Calculated properties

Formula & Symmetry & Case & Method & Remark & Calculated band-gap energy [eV] & experiment \\
\hline
Cu4Zn2SnGeSe8 & C2 & at 0.5 GPa & r2SCAN & - & 0.18 & - \\
TeSO4 & C2/c & at 4 GPa & r2SCAN+D3(BJ) & - & 2.73 & - \\
Y2Si2O7 & P21/m & -1% biaxial strain in the (001) plane & r2SCAN & - & 5.99 & - \\
rhombohedral TiSnTaS6 & R3 & +1.6% isotropic strain within the (0001) plane & HSE06+D3(BJ) & - & 0.00 & - \\
monoclinic ordered Hf2.5Ti1.5Ta3 & Pm & - & HSE12s & - & 0.00 & - \\
trigonal Ca3Cu2Hg2P4 & P-3m1 & - & evGW0@r2SCAN & doubtful & 0.62 & - \\
Cr2Ta2C3 & C2/m & - & HSE03 & - & 0.00 & - \\
rhombohedral ordered Bi2Se1.5Te1.5 & R3m & uniaxial [11-20] strain of +2.4% & HSE06+D3 & - & 0.57 & - \\
zinc-blende ZnSe & - & - & HSE06 & - & 2.35 & band gap = 2.67 eV (zincblende) \\
trigonal GeSn4S7Se3 & P3m1 & - & HSE06 & - & 0.75 & - \\
Ta4VFe & C2/m & - & HSE06 & - & 0.00 & - \\
monoclinic La2YScO6 & P21/c & +0.8% isotropic strain within the (001) plane & HSE06 & - & 6.10 & - \\
TiNiSi-type MnCoSi & - & +3% isotropic strain within the (001) plane & AM05+SOC & - & 0.00 & - \\
rhombohedral Mg2NiGa3 & R-3m & - & r2SCAN+rVV10 & - & 0.00 & - \\
MoNi4 & I4/m & - & WC & - & 0.00 & band gap = 0 eV (metallic, no gap) \\
rhombohedral Na2Li2CaBi2 & R-3m & - & optB88-vdW & - & 0.53 & - \\
Bi2Te3 & Fdd2 & +2% biaxial strain in the (100) plane, other dimensions held & HSE06 & - & 0.72 & unstrained Bi2Te3 (R-3m): band gap = 0.15 eV (300 K) \\
cubic CaHfPb2O6 & F-43m & - & DD-RSH-CAM & - & 5.15 & - \\
rhombohedral Ti2Nb2CrN5 & R-3m & R-3m site ordering, fraction of unlike pairs = 29% & PBEsol & - & 0.00 & - \\
R-Nb2O5 & - & - & GW (G0W0@r2SCAN) & - & 3.59 & Nb2O5 (amorphous): band gap = 3.4 eV \\
triclinic NbMoWPt2Si6 & P1 & P1 site ordering, fraction of unlike pairs = 0% & r2SCAN+SOC & - & 0.00 & - \\
trigonal RbCrTeO6 & P312 & - & mBJ & - & 1.88 & - \\
ordered Sn0.5Ge0.5S2 & - & two-dimensional crystal & PBEsol+D3 & - & 1.04 & - \\
epsilon-Ti2N & - & uniaxial [001] strain of -1.5% & PBEsol & - & 0.00 & - \\